First-principles data

| Compound | Space group | Case | Method | Remark | Total magnetic moment per atom [μB per atom] | lab value |
|---|---|---|---|---|---|---|
| Pr₃ZnC | Pm-3m, cubic | keeping the Pr₃CdC lattice | PBE | - | 1.45 | - |
| Pt3Fe3Co2 | P-4m2 | - | r2SCAN | - | 1.75 | - |
| VS₂ | - | nanosheet, under an in-plane biaxial strain of +2% | PBEsol+U | - | 0.33 | - |
| BeMnAsCl | Cm, monoclinic | - | rev-vdW-DF2 | - | 0.00 | - |
| Fe₃Co₃Mg₂C₂ | P4mm, tetragonal | - | BLYP | - | 0.51 | - |
| L10 FePd | - | - | SCAN | - | 1.72 | Fe0.5Pd0.5 (alloy, Fm-3m): saturation moment per atom 1.604 μB |
| VTaSe₄ | P-6m2, hexagonal | under biaxial strain of -3% in the (0001) plane, other dimensions fixed | PBE | - | 0.15 | - |
| CoTi | Pm-3m, cubic | - | r2SCAN | doubtful | 0.43 | - |
| Mn₂FeO₆ | - | nanosheet | BLYP | not the ground state | 0.89 | - |
| MoCrGe₂S₂ | P2/m, monoclinic | biaxial ε∥ = +3%, (001) plane | PBEsol | - | 0.00 | - |
| CrWN2 | P-6m2 | -1.5% biaxial strain in the (0001) plane, other dimensions held | r2SCAN+rVV10 | - | 0.42 | - |
| Mn₄O₃S₃ | R32, rhombohedral | biaxial ε∥ = +3%, (0001) plane | PBE | - | 0.00 | - |
| Sr₂ZrRuO₆ | I4/m, tetragonal | biaxial ε∥ = +4.5%, (001) plane | r2SCAN | - | 0.20 | - |
| CrCl2 | Pnn2 | - | LDA | - | 0.00 | - |
| FePdAgIn | F-43m, cubic | at a pressure of 8 GPa | LAK | - | 0.82 | - |
| AuMn | Pm-3m, cubic | keeping the VMn lattice | PBEsol | - | 1.56 | - |
| Ti₅VO₁₀ | Amm2, orthorhombic | biaxial ε∥ = +2%, (001) plane | PBEsol | - | 0.24 | - |
| GdGa₃B₃ | R3m, rhombohedral | - | r2SCAN | - | 1.02 | - |
| NiCo5Pd2 | P3m1 | +3% biaxial strain in the (0001) plane | LDA | - | 1.13 | - |
| TaV₂MoS₆ | R3, rhombohedral | - | MS2 | not the ground state; doubtful | 0.32 | - |
| Fe₂OSe | R-3m, rhombohedral | - | r2SCAN | not the ground state | 1.85 | - |
| Heusler Ni₂MnSb | - | - | PBEsol | - | 0.97 | saturation moment per atom 0.925 μB (low-temperature magnetization) |
| Li₂MnCr₃O₈ | P6₃mc, hexagonal | - | PBEsol | - | 0.79 | - |
| Fe3Co | Cmmm | -0.8% uniaxial strain along [100] | PBEsol | - | 2.21 | unstrained Fe0.75Co0.25 (alloy, Im-3m): saturation moment per atom 2.45 μB (magnetization) |
| Ca₂MnNbO₆ | P2₁/c, monoclinic | - | r2SCAN | - | 0.40 | - |
| Cs4MnAs2Cl12 | R-3m | -1.5% uniaxial strain along [1-100] | PBEsol | - | 0.26 | - |
| CuVS2 | P-3m1 | - | PBE | not the ground state | 0.49 | - |
| MgGd₃Co₈ | R3m, rhombohedral | - | PBE+U | - | 1.06 | - |
| CaCo₂B₂O₆ | I4cm, tetragonal | - | PBE+U | - | 0.00 | - |
| Co₃PdFe₃ | R3, rhombohedral | - | PBE | - | 1.86 | - |
| RuCoPdNi | Pmmm | - | r2SCAN | - | 1.36 | - |
| cubic SrRuO3 | Pm-3m | - | PBE | - | 0.31 | SrRuO3 (orthorhombic perovskite, Pnma): saturation moment per atom 0.32 μB (single crystal, magnetization) |